Simulation summary

At the r²SCAN level, norsethite BaMgC2O6 (space group No. 167) shows a formation enthalpy of -2.33 eV atom⁻¹. Experimentally, it has a formation enthalpy of -2.437 eV/atom (298.15 K, temperature dependence of the solubility product).

At the r²SCAN level, Ti2NdLiO6 (space group No. 57) shows a crystallographic density D_x of 5.11 g/cm³ and a signed distance to the hull of all other phases (positive above) of 26 meV/atom.

According to r²SCAN, EuGe2-type SrGe2 has a net magnetization of 0.00 μB/atom.

At the r²SCAN+rVV10 level, ScBaSiP3 (space group No. 63) shows a crystallographic density D_x of 3.68 g/cm³, a signed distance to the hull of all other phases (positive above) of 78 meV/atom, an E_coh of 4.74 eV atom⁻¹ and a D(E_F) of 0.02 per eV per atom.

At the G0W0 from r²SCAN (with r²SCAN's spin-orbit coupling added) level, FrCl3 (space group No. 166) shows a calculated minimum direct band gap (G0W0+SOC) of 5.30 eV and a calculated difference between the direct and fundamental band gaps (G0W0+SOC) of 0.05 eV.

At the Boltzmann transport at a constant relaxation time (r²SCAN's bands fitted to HSE06's, without spin-orbit coupling) level, MgLi2SiO4 (space group No. 82) (temperature: 300, bands: hse06, doping: 20) shows a Seebeck coefficient at room temperature and a hole concentration of 10²⁰ cm⁻³ in the constant relaxation time approximation of 430 uV/K, a hole m*_cond at p = 10²⁰ cm⁻³ and 300 K of 4.85 m_0, a N_v*K* for holes (p = 10²⁰ cm⁻³, T = 300 K) of 4.5, a p-type PF_max (300 K, τ = 10 fs) of 31.2 μW/(cm K²), a maximum p-type power factor along the best axis at room temperature (τ = 10 fs) of 38.3 μW/(cm K²) and a ratio of the maximum p-type power factor along the best axis to the worst-axis power factor at the same carrier concentration and 300 K of 2.2.

According to r²SCAN, AlAu2Li (space group No. 225) has an average volume per atom of 15.2 Å³/atom.

According to r²SCAN+rVV10, SnCsCl3 (space group No. 160) has a formation enthalpy of -1.70 eV atom⁻¹.

At the r²SCAN+rVV10 level, PrPO4 (space group No. 88) (non-spin-polarized) (remark: 4f levels left out) shows a calculated minimum direct energy gap of 5.81 eV.

At the the learned potential PET-OMATPES, at its own relaxed structure and not DFT's level, BeRe26U (space group No. 6) shows a volume after relaxation with a machine learning potential of 14.90 Å³/atom, a formation energy from a machine learning potential at its own optimized geometries of 0.058 eV atom⁻¹ and a MLIP energy above competing phases (MLIP-relaxed structures) of 98 meV/atom.

At the r²SCAN level, AlLi3Ge (space group No. 160) shows a formation enthalpy of -0.25 eV atom⁻¹.

At the HSE06 level, KGe5As5P2 (space group Pmc21) shows a calculated electronic band gap of 1.91 eV.

At the HSE06 level, ReO2N (space group No. 63) shows a calculated electronic band gap of 1.81 eV.

According to r²SCAN, Pt3TlAs (space group P4mm) has a formation enthalpy of -0.29 eV atom⁻¹.

At the r²SCAN level, Li7Na2As3 (space group No. 139) shows a crystallographic density D_x of 2.82 g/cm³ and an E_coh of 2.55 eV atom⁻¹.

According to HSE06, Cd2SrAs2 (space group No. 164) has a calculated electronic band gap of 0.87 eV.

At the r²SCAN+rVV10 level, LaCsSe2 (space group No. 166) shows a calculated electronic band gap of 2.46 eV.

At the a learned potential, harmonic, on a structure that the potential relaxed and DFT didn't level, SnRe3As6 (space group No. 166) (element: Sn) shows a lowest zone-center optical phonon frequency (MLIP, imaginary shown as negative) of 75 cm-1, a highest Γ-point phonon frequency without LO-TO splitting (machine-learning potential) of 274 cm-1, a lowest phonon frequency at cell-doubling wavevectors from a machine-learning potential (negative if imaginary) of 70 cm-1, a MLIP minimum phonon frequency ω_min (negative if imaginary, otherwise 0) of 0 cm-1, a MLIP maximum phonon frequency of 283 cm-1 and an average phonon frequency from a machine-learning interatomic potential of 188 cm-1.

At the r²SCAN, of the electrons alone, at long wavelengths level, Na2K3F5 (space group No. 139) shows an index of refraction of 1.379 and a birefringence of 0.003.

According to r²SCAN+U, MnNaIO6 (space group No. 149) (remark: the magnetic order is undecided) has a maximum local magnetic moment of 2.62 μB, a magnetization of 0.31 T and an energetic preference for ferromagnetism over the lowest-lying alternative ordering of 0.0 meV per magnetic atom.

At the HSE06 level, ZnNdSbO (space group No. 129) (remark: 4f levels left out) shows a calculated minimum direct energy gap of 0.86 eV.

At the r²SCAN level, tetragonal LiBO2 shows a highest piezoelectric coupling k² for thickness-longitudinal vibration of 1.0 %, a highest longitudinal piezoelectric charge constant of 2.3 pC/N, a maximum longitudinal piezoelectric constant e_33 of 0.52 C m⁻², a piezoelectric voltage coefficient g_33 along the direction of its maximum of 32.9 mV m/N, a hydrostatic piezoelectric coefficient d_h of 0.0 pC/N and a maximum shear piezoelectric coefficient of 11.4 pC/N.

At the r²SCAN level, hexagonal MnAs shows a formation enthalpy of -0.45 eV atom⁻¹. As measured, MnAs (P63/mmc) has a formation enthalpy of -56.9 kJ/mol (298.15 K).

According to r²SCAN, Sr2Li2SbP (space group No. 187) has an optical dielectric constant of 7.75.

At the r²SCAN level, Na2SbH (space group No. 63) shows an average volume per atom of 26.0 Å³/atom.

According to r²SCAN+rVV10, AlLiCs2H6 (space group No. 225) has a net magnetization of 0.00 μB/atom.

According to r²SCAN, ZnLiKO2 (space group No. 12) has an average volume per atom of 13.2 Å³/atom.

According to PBEsol, RhH2 (space group No. 186) has an ω_ln of 23.4 meV, a clean-limit London penetration depth of 41 nm, a ξ_clean of 4218 nm and a product λ⟨ω²⟩ of EPC constant and mean square phonon frequency of 1565 meV².

According to r²SCAN+rVV10, Li3SbS3 (space group No. 160) has a formation enthalpy of -1.06 eV atom⁻¹.

According to r²SCAN, TbRb3F6 (space group No. 146) (remark: without LO-TO splitting) has a maximum zone-center phonon frequency (no LO-TO splitting) of 467 cm-1.

At the r²SCAN, of the electrons alone, at long wavelengths level, BiLi2Na (space group No. 225) shows an index of refraction of 3.112 and a birefringence of 0.000.

At the r²SCAN level, NbAu3Se4 (space group No. 215) shows an optical dielectric constant of 8.12.